Simulation summary

willemite-II Si3N4 [I-43d] (+1.5% uniaxial strain along [111], other dimensions held) was studied in DFT-PBEsol (remark: doubtful), where its harmonic mean of the directional hole effective masses equals 1.308 m0.

Within DFT (r2SCAN), wurtzite HgTe is found to have a Voigt–Reuss–Hill shear modulus of 13.34 GPa, a VRH Young's modulus of 35.99 GPa, a C11 of 58.58 GPa, a C12 of 33.84 GPa, a C13 of 25.34 GPa and a C33 of 70.97 GPa. As measured, HgTe (F-43m) has a shear modulus of 14.6 GPa (290 K, Hill average from single-crystal stiffnesses) and a Young's modulus of 39.4 GPa (290 K, Hill average from single-crystal stiffnesses).

monoclinic CoPtNi2Si4 [Pm] (-1% isotropic strain within the (001) plane) was studied in DFT (r2SCAN), where its maximum distance from Si to its first-shell neighbors equals 2.585 angstrom and its strain perpendicular to the (001) plane equals 0.889 %.

Within DFT-PBE, wurtzite GaP [P63mc] (-0.8% biaxial strain in the (10-10) plane) is found to have an average volume per atom of 20.6 Å³/atom. As measured, unstrained GaP (F-43m) has a volume of 20.24 Å³/atom (diffraction).

Within DFT-PBEsol, rhombohedral Zr4SiO10 [R-3m] is found to have an average volume per atom of 10.3 Å³/atom.

Within DFT-PBEsol, monoclinic AlInGa4P4As2 [Cm] is found to have a conduction-band effective mass of 0.09 m0.

In3AlN4 [Pc] (+2% biaxial strain in the (001) plane) was studied in DFT (r2SCAN), where its length of lattice vector a equals 5.665 angstrom, its b equals 7.029 angstrom, its lattice parameter c equals 5.820 angstrom, its volumetric mass density equals 6.126 g/cm^3, its ⟨dNN⟩ equals 2.036 angstrom and its minimum first-shell distance around In equals 2.135 angstrom.

Within PET-OMat-S (machine-learned potential), rhombohedral CuCrS2 [R-3m] is found to have an average volume per atom of 18.6 Å³/atom. Experiment gives CuCrS2 (R3m) a volume of 16.20 Å³/atom (4 K, diffraction).

Within PBE+D3(BJ), InAlSe2Te [Cm] (+1.5% uniaxial strain along [100]) is found to have an average volume per atom of 25.7 Å³/atom.

Within DFT-PBE, L12 CuAu3 is found to have an average volume per atom of 16.8 Å³/atom. In the lab, it shows a volume of 17.07 Å³/atom (diffraction).

Within PBE+D3(BJ), Bi-IV [Cmce] is found to have a density of states within about 0.4 eV of the Fermi energy of 0.558 states/eV per atom.

Sr2MnRePb4 [I-4m2] was studied in DFT-PBE, where its density of states within about 0.2 eV of the Fermi energy equals 0.809 states/eV per atom, its spin polarisation near the Fermi level equals -19.52 % and its highest spin magnetic moment among all atomic sites equals 3.525 μ_B.